ordered ZnS$_{0.125}$Se$_{0.875}$ in P3m1, no. 156, neutral Se vacancy (V$_\text{Se}$) (site 5 of 7), supercell of 48 atoms | HSE06 | calculated widest gap near the Fermi level: 2.318 eV | calculated gap between filled and empty levels: 2.318 eV
BaZn2B2O6 in P-1 | DD-RSH-CAM | calculated widest gap near the Fermi level: 7.332 eV | calculated gap between filled and empty levels: 7.332 eV
BaCoSO in P2$_{1}$/m, no. 11, substitutional Sr impurity at the Ba site (Sr$_\text{Ba}$), 1/8 substitution | HSE06 | calculated widest gap near the Fermi level: 3.196 eV | calculated gap between filled and empty levels: 3.196 eV | net spin moment of the cell: 0.000 μB | largest spin moment on one atom: 2.473 μB [experimental value: undoped BaCoSO (Cmcm): band gap 1.3 eV (single crystal, 295 K, optical conductivity from reflectance)]
hexagonal cadmium(II) telluride | HSE06 | calculated widest gap near the Fermi level: 1.611 eV | calculated gap between filled and empty levels: 1.611 eV [experimental value: CdTe (P63mc): band gap 1.47 eV (film, UV-Vis absorption)]
C40 CrSi2 in P6222 | PBEsol0 | calculated widest gap near the Fermi level: 2.050 eV | calculated gap between filled and empty levels: 2.050 eV [experimental value: band gap 0.35 eV (C40, thermal gap, resistivity and Hall effect)]
MgCdGe$_{2}$P$_{4}$ in I$\bar{4}$, no. 82 | MS-B86bl | calculated widest gap near the Fermi level: 1.769 eV | calculated gap between filled and empty levels: 1.769 eV
stannite-type AZTS | B3LYP | calculated widest gap near the Fermi level: 1.569 eV | calculated gap between filled and empty levels: 1.569 eV
celestine (strontium sulphate) in Pnma, no. 62 | optB86b-vdW | calculated widest gap near the Fermi level: 6.165 eV | calculated gap between filled and empty levels: 6.165 eV
Li$_{2}$Ba$_{2}$SbBi in P$\bar{6}$m2, no. 187 | PBEsol | calculated widest gap near the Fermi level: 0.509 eV | calculated gap between filled and empty levels: 0.509 eV
ScInGaN$_{3}$ in Cc, no. 9, neutral In vacancy (V$_\text{In}$), supercell of 36 atoms | LDA | calculated widest gap near the Fermi level: 1.566 eV | calculated gap between filled and empty levels: 0.190 eV
ordered SnS$_{1.2}$Se$_{0.8}$ in Cm, no. 8, substitutional P impurity at the Se site (P$_\text{Se}$) (site 3 of 4), 1/8 substitution | DD-r2SCANH (remark: doubtful) | calculated widest gap near the Fermi level: 0.641 eV | net spin moment of the cell: 0.500 μB | largest spin moment on one atom: 0.233 μB [experimental value: undoped SnS1.2Se0.8 (alloy, P-3m1): optical gap 1.71 eV (300 K, piezoreflectance)]
In$_{2}$Al$_{5}$As$_{6}$Sb in Cm, no. 8 | HSE06 | calculated widest gap near the Fermi level: 1.676 eV | calculated gap between filled and empty levels: 1.676 eV
wurtzite-stannite Li$_{2}$CdGeS$_{4}$, neutral Cd vacancy (V$_\text{Cd}$), supercell of 32 atoms | PBE0 | calculated widest gap near the Fermi level: 1.900 eV | calculated gap between filled and empty levels: 1.897 eV | net spin moment of the cell: 2 μB | largest spin moment on one atom: 0.507 μB [experimental value: undoped Li2CdGeS4 (Pmn21): band gap 3.15 eV]
LaRuSbO$_{6}$ in P312, no. 149 | HSE06 | calculated widest gap near the Fermi level: 1.642 eV | calculated gap between filled and empty levels: 1.642 eV | largest spin moment on one atom: 1.353 μB
TeP$_{2}$O$_{6}$F$_{2}$ in P$\bar{3}$, no. 147 | r2SCAN+rVV10 | calculated widest gap near the Fermi level: 4.260 eV | calculated gap between filled and empty levels: 4.260 eV
Ba$_{2}$LaTaO$_{6}$ in R$\bar{3}$, no. 148 | r²SCAN | calculated widest gap near the Fermi level: 4.212 eV | calculated gap between filled and empty levels: 4.212 eV
h-yttrium indate, substitutional Ru impurity at the In site (Ru$_\text{In}$), 1/6 substitution | B1WC | calculated widest gap near the Fermi level: 1.379 eV | calculated gap between filled and empty levels: 1.379 eV | net spin moment of the cell: 3.001 μB | largest spin moment on one atom: 2.321 μB [experimental value: undoped YInO3 (P63cm): band gap 3.8 eV (powder, diffuse reflectance edge)]
cobaltic chloride, nanosheet | HSE06 | calculated widest gap near the Fermi level: 3.563 eV | calculated gap between filled and empty levels: 3.563 eV
PbSe in P-3m1, neutral Se vacancy, 36-atom cell | M06-SX (remark: doubtful: the cells may differ in a second way, such as a distortion that only some of them made, so their differences needn't come from the stated change) | calculated widest gap near the Fermi level: 0.498 eV | calculated gap between filled and empty levels: 0.498 eV [experimental value: undoped PbSe (halite, Fm-3m): band gap 0.27 eV]
AuKH3 in I4/mmm, tetragonal, Rb incorporated on the K sublattice, substituted fraction x = 1/8 | HSE06 | calculated widest gap near the Fermi level: 2.501 eV | calculated gap between filled and empty levels: 2.501 eV
CdHg$_{5}$S$_{6}$ in P1, no. 1, substitutional Ag impurity at the Cd site (Ag$_\text{Cd}$), 1/4 substitution | HSE06+D3(BJ) | calculated widest gap near the Fermi level: 1.241 eV | calculated gap between filled and empty levels: 0.596 eV | net spin moment of the cell: 1 μB | largest spin moment on one atom: 0.233 μB
laurionite-type BaHOCl, neutral H interstitial (H$_\text{i}$), supercell of 32 atoms | evGW0@r2SCAN | calculated widest gap near the Fermi level: 5.284 eV | calculated gap between filled and empty levels: 1.956 eV
Mg$_{26}$MnSe$_{27}$ in F$\bar{4}$3m, no. 216 | HSE06 | calculated widest gap near the Fermi level: 3.372 eV | calculated gap between filled and empty levels: 3.372 eV | largest spin moment on one atom: 4.563 μB
Mg3Nb6O11 in P-3m1 | DD-r2SCANH | calculated widest gap near the Fermi level: 1.496 eV | calculated gap between filled and empty levels: 1.496 eV